Computed values

HSE predicts that Hg6S5Se (space group Pmm2) has a V/N of 26.6 Å^3/atom.

GGA-PBEsol predicts that AlCuLu (space group P6<sub>3</sub>/mmc) has a V/N of 17.9 Å^3/atom.

HSEsol predicts that Cu<sub>8</sub>NiTi<sub>3</sub> (space group P-3m1) has a V/N of 12.5 Å^3/atom.

GGA-PBEsol predicts that Hg<sub>3</sub>MgS<sub>4</sub> (space group P-4m2) has a V/N of 24.7 Å^3/atom.

GGA-PBEsol gives LaPd2Al (space group R-3m) a V/N of 20.2 Å^3/atom.

LDA predicts that SiTe<sub>2</sub> (space group Ibam) (+0.75% equibiaxial strain in (001)) has a V/N of 31.4 Å^3/atom.

r²SCAN gives chalcopyrite MgSiAs<sub>2</sub> (space group I-42d) (+1.5% equibiaxial strain in (001)) a V/N of 23.6 Å^3/atom.

r²SCAN gives YTl2BiSe4 (space group P2/m) a V/N of 29.7 Å^3/atom.

r²SCAN gives ZnTa<sub>3</sub> (space group Pm-3n) a V/N of 17.0 Å^3/atom.

SG4 predicts that AlNb2Mo3 (space group P2/m) has a V/N of 15.9 Å^3/atom.

LDA predicts that ZnNi<sub>2</sub>Pt (space group I-4m2) has a V/N of 11.9 Å^3/atom.

GGA-PBEsol predicts that SnBaTe (space group P-6m2) has a V/N of 34.2 Å^3/atom.

PET-MAD-S 1.6 (machine-learned potential) predicts that Y3PdAg2 (space group P4/mmm) (at 1.5 GPa) has a V/N of 22.6 Å^3/atom.

GGA-PBEsol gives VTa<sub>3</sub>C<sub>4</sub> (space group Pm-3m) a V/N of 10.5 Å^3/atom.

GGA-PBEsol predicts that AuAg2Sn (space group C2/m) has a V/N of 18.2 Å^3/atom.

PET-MAD-S 1.6 (machine-learned potential) gives In4AlPSb4 (space group R3m) a V/N of 31.9 Å^3/atom.

GGA-PBEsol gives PtNi (space group R-3m) (+1.5% equibiaxial strain in (10-10)) a V/N of 13.2 Å^3/atom.

HSE predicts that InAgAuY (space group F-43m) has a V/N of 21.0 Å^3/atom.

r²SCAN gives NiAs-type TiS (under uniaxial strain of -3.6% in the [1-100] direction) a V/N of 14.6 Å^3/atom. As measured, unstrained TiS (P63/mmc) has a volume of 15.18 Å³/atom (diffraction).

OFR2 predicts that Sn5Ge2Si3 (space group R3m) (at 3 GPa) has a V/N of 26.2 Å^3/atom.

OFR2 predicts that A15 AuV<sub>3</sub> has a V/N of 14.0 Å^3/atom. As measured, AuV3 (Pm-3m) has a volume of 15.57 Å³/atom (diffraction).

r²SCAN predicts that beta-Na<sub>3</sub>SbS<sub>4</sub> has a V/N of 23.0 Å^3/atom. In experiments on Na3SbS4 (P-421c), the volume is 23.39 Å³/atom (diffraction).

HSE predicts that Zn<sub>4</sub>SSe<sub>2</sub>Te (space group C2/m) has a V/N of 19.8 Å^3/atom.

HSE06+D3(BJ) predicts that AsF<sub>3</sub> (space group Pna2<sub>1</sub>) (under an applied pressure of 3 GPa) has a V/N of 13.8 Å^3/atom.